Simulation summary

At the DFT-PBE level, Sn2CaSrO6 in #123 (at the lattice parameters of SrPbSn2O6) shows a computed smallest direct gap of 2.241 eV. Experiment gives ZnS (cubic, F-43m) a band gap of 3.68 eV (298 K). At the DFT-PBE level, ZnS in #156 shows a computed smallest direct gap of 2.033 eV. Experiment gives unstrained GaInO3 (β-Ga2O3 type, C2/m) a band gap of 3.3 eV (approximate). According to GW (G₀W₀@PBE), GaInO3 in #148 (+2.4% (0001) biaxial strain) has a computed smallest direct gap of 2.787 eV. According to rSCAN, ScAl3O6 in Pm (on the lattice of GaAl3O6) has a computed smallest direct gap of 4.352 eV. Measurements on GeBi4Te7 (P-3m1) find a band gap of 0.22 eV (0 K, intrinsic conductivity against temperature). At the DFT (LDA) level, GeBi4Te7 in P-3m1 shows a computed smallest direct gap of 0.337 eV. When unstrained CaS (NaCl structure, Fm-3m) is measured, the smallest direct gap is 5.34 eV (2 K, at X). At the GW (G₀W₀@PBE) level, CaS in #225 (at the lattice parameters of SrS) shows a computed smallest direct gap of 4.683 eV. According to HSE03, a sheet of PbSe (remark: doubtful) has a computed smallest direct gap of 1.549 eV. When LaSF (P4/nmm) is measured, the optical gap is 3.0 eV (tetragonal, PbFCl type, diffuse reflectance). According to GW (G₀W₀@PBE), PbFCl-type LaSF has a computed smallest direct gap of 2.673 eV. At the DFT-r2SCAN level, Al2GaIn5N8 in #8 (-2.4% (001) biaxial strain) shows a computed smallest direct gap of 0.931 eV. According to rev-vdW-DF2, ScGe2SbTe5 in #156 (+3% biaxial (0001) strain at constant perpendicular cell length) has a computed smallest direct gap of 0.464 eV. Experimentally, unstrained AlSb (F-43m) has a smallest direct gap of 2.22 eV. According to DFT-HSE06, AlSb (at the lattice parameters of GaSb) has a computed smallest direct gap of 2.065 eV. At the LAK level, LaLuSc2O6 in P-3m1 (+0.5% biaxial strain in the (0001) plane) shows a computed smallest direct gap of 3.598 eV.